DFT results

Formula	Space group	System	expt.	Method	Remark	Average volume per atom [Å³/atom]
trirutile-type Li$_{2}$TiF$_{6}$	-	(100) plane strained biaxially by +1.6%	unstrained Li2TiF6 (P42/mnm): volume = 10.64 Å³/atom (diffraction)	DFT-PBEsol	-	10.8
MoCo$_{3}$	P$\bar{6}$m2	-	MoCo3 (P63/mmc): volume = 11.69 Å³/atom (diffraction)	PET-OMat-S (machine-learned potential)	-	12.1
Ga$_{2}$SiSe	Pmm2	-	-	DFT-PBEsol	-	23.3
Fe$_{2}$Mn$_{3}$Pt$_{2}$Ni	Pmm2	-	-	DFT-PBEsol	-	12.3
Ni$_{2}$GaSnAl	P2/m	-	-	DFT-r2SCAN	-	14.9
C$_{4}$H$_{4}$AlI$_{3}$N$_{2}$	P$\bar{1}$	-	-	rVV10	-	19.1
BaZnO$_{2}$	P3$_{1}$21	(10$\bar{1}$0) plane strained biaxially by -0.8%	unstrained BaZnO2 (P3121): volume = 16.84 Å³/atom (diffraction)	DFT-PBEsol	-	16.4
Pb$_{2}$Sn$_{3}$HgTe$_{6}$	C2/m	uniaxial strain ∥ [010]: -0.8%	-	PET-MAD-S 1.6 (machine-learned potential)	-	32.8
LaCo	Cmcm	-	-	MACE-MPA-0 (machine-learned potential)	-	22.9
HfSn$_{2}$S$_{4}$Se$_{2}$	P$\bar{3}$m1	-	-	rev-vdW-DF2	-	23.8
Hf2ZrSn2Se10	P-3m1	-	-	HSE06+D3	-	26.1
V$_{2}$CrSi$_{6}$	C222	(100) plane strained biaxially by +2%	-	PET-OMat-S (machine-learned potential)	-	12.9
Hg2MgZnSe4	Ama2	-	-	DFT-PBEsol	-	26.5
Pb7SnSe8	Fm-3m	-1% biaxial strain in the (001) plane	-	PET-MAD-S 1.6 (machine-learned potential)	-	28.8
NbMoWReSe$_{8}$	Pmm2	-	-	HSE06+D3(BJ)	-	18.8
chalcopyrite MgSiP$_{2}$	-	-	volume = 20.65 Å³/atom (diffraction)	PET-OMat-S (machine-learned potential)	-	21.2
rhombohedral Sb	-	-	volume = 30.21 Å³/atom (299 K, diffraction)	PET-OMAD-S+D3(BJ) (machine-learned potential)	-	28.0
Mo$_{4}$Al$_{3}$	Fmmm	-	-	DFT-PBEsol	-	15.0
Ag$_{15}$P$_{4}$S$_{16}$Cl$_{3}$	I$\bar{4}$3d	(110) plane strained biaxially by -1.5%	unstrained Ag15P4S16Cl3 (I-43d): volume = 21.49 Å³/atom (diffraction)	DFT-r2SCAN	doubtful: the cells may differ in a second way, such as a distortion that only some of them made, so their differences needn't come from the stated change	21.6
TiCr$_{4}$Mo$_{2}$	R$\bar{3}$m	-	-	DFT-PBEsol	-	13.0
ordered Cd$_{0.25}$Zn$_{0.75}$Se	I$\bar{4}$2m	-	-	B3PW91	-	24.6
B2 Mo$_{0.5}$W$_{0.5}$	Pm$\bar{3}$m	-	-	EAM (force field)	-	15.9
Au$_{8}$Zn$_{2}$Cd	C2/m	-	-	DFT-HSE06	-	17.2
PtFe$_{5}$	C2/m	ferromagnetic configuration	-	DFT-PBEsol	-	12.0
TiAuB	P$\bar{3}$m1	-	-	GAM	-	13.2
SrCu$_{2}$GeS$_{4}$	I$\bar{4}$2m	-	SrCu2GeS4 (P32): volume = 20.81 Å³/atom (diffraction)	DFT-PBEsol	-	19.9
AuAgS$_{4}$	P2/c	(001) plane strained biaxially by +2%	-	PET-OMat-S (machine-learned potential)	-	22.2
WHfSi3C5	P3m1	-	-	PET-OMat-S (machine-learned potential)	-	12.1
RaMnWO6	P312	at 6 GPa	-	BEEF-vdW	-	14.6
BaSnCuSe3	P21/m	-1% biaxial strain in the (010) plane	-	DFT-r2SCAN	-	26.8
MgAgAs-type LuNiSb	-	-	volume = 20.04 Å³/atom (diffraction)	BLYP	-	21.5
Cs$_{4}$HgP$_{2}$	R$\bar{3}$m	-	-	DFT-PBEsol	-	43.2